[PBE] ordered Mg0.5Zn0.5Se (space group R-3m, rhombohedral), uniaxially strained by +2% along [0001]: volume = 20.4 Å3/atom
[PET-OMAD-S (machine-learned potential)] YAlN2 (space group P3m1, trigonal), (0001) in-plane biaxial strain of -0.8%: strain energy per atom = 1.027 meV/atom, average in-plane normal stress (+ tensile, − compressive) = -1.504 GPa
[MACE-MPA-0 (machine-learned potential)] SrCaRu2O6 (space group Amm2, orthorhombic): formation energy from the elements = -1.92 eV/atom
[r²SCAN] PtSSe, sheet, -3% biaxial strain in its plane: strain energy per atom = 24.95 meV/atom, mean normal membrane stress (tension positive) = -3.640 N/m
[PBE] BiSbSe2Te, two-dimensional (2D) nanosheet, +2% equibiaxial in-plane strain: strain energy per atom = 5.359 meV/atom, mean normal membrane stress (tension positive) = 1.442 N/m
[PBE] GaRu2Al (space group Fm-3m), on the lattice of GaNi2Al: density of states N(E) averaged over approximately EF ± 0.2 eV = 0.695 states/eV per atom, average vF = 5.712 10⁵ m/s
[PBE] Sr2PbTiO6 (space group P4/mmm, tetragonal): volume = 14.0 Å3/atom
[PBE] SnWO5 (space group I4mm, tetragonal): density = 4.747 g/cm3, mean NN distance = 1.872 Å, unit-cell parameter a = 5.341 Å, lattice parameter c = 9.383 Å, mean Sn-site bond distance (CN = 5) = 2.006 Å
[MACE-MPA-0 (machine-learned potential)] Pd2NiAg2Cu7 (space group Pmm2, orthorhombic): formation energy from the elements = 0.00 eV/atom
[PBE] CdZnW2O8 (space group P2, monoclinic): computed minimum vertical band gap = 2.907 eV
[PBE] Lu2CdS4 (space group Fd-3m): volume = 24.5 Å3/atom [observed: volume = 23.41 Å³/atom (diffraction)]
[BLYP] TiGeSi (space group C2/c), -0.8% biaxial strain in the (001) plane: computed band gap = 0.00 eV
[PET-OMAD-S+D3(BJ) (machine-learned potential)] ordered InSe0.25S0.75 (space group P3m1, trigonal): elastic stiffness c44 = 12.88 GPa, Poisson's ratio (Voigt–Reuss–Hill average) = 0.294
[PET-OMat-S (machine-learned potential)] antiperovskite Co3SnC (space group Pm-3m, cubic): volume = 11.3 Å3/atom
[MACE-MPA-0 (machine-learned potential)] CoMnCTe (space group Pmn21): volume = 13.9 Å3/atom
[r²SCAN] InAlSn4C2 (space group P-6m2, hexagonal): computed band gap = 0.00 eV
[PBEsol] KCuO (space group I4/mmm): bulk elastic modulus = 34 GPa
[PET-OMAD-S (machine-learned potential)] Rb2TaNbO6 (space group P4/mmm), +3.6% shear strain between [110] and [001]: strain energy per atom = 5.350 meV/atom, shear stress = 3.699 GPa
[r²SCAN] BaSrZr2O6 (space group P4/mmm, tetragonal), sheared by +1.8% between the [100] and [001] axes: mean NN distance = 2.258 Å, shortest O–neighbor distance in the first coordination shell = 2.089 Å, first-shell O bond distance (max.) = 2.090 Å
[PBEsol] MnFe2CoNi8 (space group C2/m, monoclinic), uniaxially strained by -1% along [100]: magnetic moment = 1.27 μ_B/atom
[PBEsol] NbW2Mo3 (space group C2/m, monoclinic), +1.6% biaxial strain parallel to (001), zero out-of-plane strain: density of states N(E) averaged over approximately EF ± 0.2 eV = 0.488 states/eV per atom
[MACE-MPA-0 (machine-learned potential)] FeNiB (space group Fmmm), +1.5% uniaxial strain along [001]: strain energy per atom = 1.872 meV/atom, uniaxial stress σ (positive in tension) = 4.342 GPa
[PBE] ordered TiSe0.5S0.5 (space group Pmm2, orthorhombic): volume = 16.2 Å3/atom
[PET-OMat-S (machine-learned potential)] 21R-silicon carbide, (0001) in-plane biaxial strain of +0.8%: strain energy per atom = 2.311 meV/atom, average in-plane normal stress (+ tensile, − compressive) = 4.367 GPa